Calculated properties

| Crystal | Space group | System | Method | Remark | Calculated band gap [eV] | experimental value |
|---|---|---|---|---|---|---|
| monoclinic SnGe2STe2 | #8 | uniaxially strained by +2% along [010], zero transverse strain | HSE06@PBE | - | 0.9 | - |
| trigonal Mo2S3Te | #164 | ordered, space group P3m1, 5% unlike pairs | PBE+D3(BJ) | doubtful: the gap is so narrow that the bands may be crossed or inverted | 0.1 | - |
| rhombohedral BiSbSe2Te | #160 | - | PBE+D3(BJ) | - | 0.3 | BiSbSe2Te (tetradymite solid solution, R-3m): band gap 0.3 eV (77 K, scanning tunneling spectroscopy) |
| wurtzite ZnS | #186 | biaxially strained by -2% in the (0001) plane | HSE06@PBE | - | 3.2 | unstrained ZnS (2H, P63mc): band gap 3.91 eV (2 K, gap at Gamma) |
| trigonal Hf3Zr3C4 | #156 | - | r2SCAN | - | 0.0 | - |
| rutile MgF2 | - | biaxially strained by -2.4% in the (001) plane | GW (G₀W₀@LDA) | - | 11.9 | unstrained MgF2 (P42/mnm): band gap 12.4 eV (reflectance) |
| tetragonal SiS2 | #136 | - | HSEsol | doubtful: the step to a band edge, which was taken from another method's bands, may not hold here | 0.0 | - |
| stannite Cu2CoSiS4 | - | biaxially strained by +1.6% in the (001) plane | HSEsol | - | 1.9 | - |